NaNbF6 (Fm-3m): theory against experiment

Bulk modulus. Experiment gives 14.6 GPa (high-pressure powder diffraction). Calculations give 23 GPa with HSE06 and 26 GPa with r2SCAN.

Lattice constant a. In the lab it is 8.28 Å (cubic, NaSbF6 type, X-ray diffraction) and 8.26 Å (powder X-ray diffraction). Calculations give 8.395 Å with HSE06.